First-principles data

In6Bi3Te2Se (C2/m, monoclinic) was studied in HSE, where its volume equals 29.4 Å³ per atom.
WSSe (R3m, rhombohedral) (biaxial ε∥ = +1%, (0001) plane) was studied in GFN1-xTB (tight binding) (remark: doubtful: it relaxed to a cell whose proportions differ from the given one's by over 8%), where its volume equals 17.8 Å³ per atom.
Ga2AlP2As (I-4m2, tetragonal) (biaxial ε∥ = -0.75%, (001) plane) was studied in r2SCAN-L, where its energy relative to the unstrained cell equals 1.675 meV/atom and its mean in-plane stress, positive in tension equals -1.010 GPa.
Sn2GeSi (P-6m2, hexagonal) was studied in PBEsol+D3(BJ), where its volume equals 26.9 Å³ per atom.
Within GGA-PBEsol, Na2Al2Se3S (P1) is found to have a mean electronic relative permittivity of 4.939 and a long-wavelength refractive index (mean over directions) of 2.222.
HfNb3O6 (R-3, rhombohedral) was studied in MACE-MPA-0 (machine-learned potential), where its elastic constant C44 equals 61.95 GPa, its Poisson's ratio (Hill average) equals 0.328, its longitudinal speed of sound in a polycrystal equals 5.602 km/s, its transverse speed of sound in a polycrystal equals 2.832 km/s and its elastic Debye temperature equals 388.8 K.
AuAg4In (P2/m) was studied in HSE, where its density of states within about 0.4 eV of the Fermi level equals 0.272 states/eV per atom.
Measurements on unstrained HgS (P3221) find a band gap of 2.0 eV. Within GW (G0W0 from HSE06), cinnabar (HgS) (P3221) (+1.5% uniaxial strain along [0001], other dimensions held) is found to have a calculated band gap of 2.70 eV.
Within r2SCAN+SOC, Mo3AlCN (P-3m1, trigonal) (fixed Ti3AlCN cell) is found to have a density of states within about 0.4 eV of the Fermi level of 0.762 states/eV per atom.
Y2C (Cmcm) was studied in PET-OMAD-S (machine-learned potential), where its formation energy equals -0.27 eV per atom.
Within PBEsol+DMFT, MgNi2Zn3 (P6/mmm, hexagonal) is found to have a largest lasting moment of a d shell in the paramagnet of 0.038 μB, a largest instantaneous moment of a d shell of 0.888 μB and a mass enhancement of the quasiparticles of 1.160.
Hg5S4Se (R3m, rhombohedral) was studied in r²SCAN, where its calculated band gap equals 0.00 eV.
CuBiSe2 (R3m) was studied in mBEEF, where its volume equals 29.3 Å³ per atom.
Within GGA-PBEsol, In4BP5 (R3m, rhombohedral) (fixed Ga4BP5 cell) is found to have a lowest optical phonon at the zone centre (negative if imaginary) of -45.94 cm⁻¹.
BeHg3S4 (P-43m, cubic) was studied in TM, where its hole mass (harmonic mean over directions) equals 0.877 m_e.
Within PET-OMat-S (machine-learned potential), Ga2AlPSb2 (P3m1, trigonal) is found to have an elastic constant C44 of 26.77 GPa, a Poisson's ratio (Hill average) of 0.255, a Vickers hardness (empirical estimate) of 4.563 GPa, a longitudinal speed of sound in a polycrystal of 4.515 km/s, a transverse speed of sound in a polycrystal of 2.588 km/s and an elastic Debye temperature of 285.1 K.